Computed values

DFT-PBE gives a free-standing 2D crystal of V3Se4S2 (on the lattice of Sn3Se4S2) a calculated energy band gap of 0.00 eV.
r2SCAN+rVV10 predicts that Na2TeCl3Br3 in R3m has a calculated energy band gap of 2.25 eV.
HSE03 gives trigonal Mg2Cd4Se3Te3 in P3m1 a calculated energy band gap of 1.17 eV.
PBE+D3(BJ) predicts that trigonal PtSnS3Se in P3m1 (on the lattice of TaSnS3Se) has a calculated energy band gap of 0.44 eV.
PBE0 gives TiO2-II in Pbcn a calculated energy band gap of 4.96 eV. When TiO2 (Pbcn) is measured, the band gap is 3.18 eV (powder, nanostructure, valence-loss EELS and UV-VIS diffuse reflectance).
DFT (LDA) gives hexagonal NbTiS4 in P-6m2 (+2.25% shear strain between [11-20] and [1-100]) a calculated energy band gap of 0.00 eV.
DFT (LDA) gives rhombohedral ZnGeN2 in R3m (-2% uniaxial strain along [0001]) a calculated energy band gap of 0.00 eV. Experiment gives unstrained ZnGeN2 (Pna21) a band gap of 3.3 eV (approximate value).
DFT-HSE06 predicts that monoclinic SnSi2O6 in C2 (-3% uniaxial strain along [100]) has a calculated energy band gap of 5.25 eV.
HSE06@PBE predicts that InGa2N3 in Cm (-3% biaxial strain in the (001) plane) has a calculated energy band gap of 1.92 eV.
DFT-PBE gives rhombohedral Hg2SeTe in R-3m (at 1 GPa) a calculated energy band gap of 0.00 eV.
PBE0@PBE gives Ga2B3N3As2 in Cm (at 6 GPa) a calculated energy band gap of 1.82 eV.
AM05 gives HfSnTe4 in Imma a calculated energy band gap of 0.00 eV.
DFT (LDA) gives orthorhombic CoAl7 in Pmmm a calculated energy band gap of 0.00 eV.
PBE+D3(BJ) predicts that MoCrO5S in Pm (-1% biaxial strain in the (001) plane) has a calculated energy band gap of 1.17 eV.
DFT-r2SCAN gives stannite Ag2CdSnS4 a calculated energy band gap of 0.63 eV.
LAK gives orthorhombic Ta3TiC4 in Pmmm a calculated energy band gap of 0.00 eV.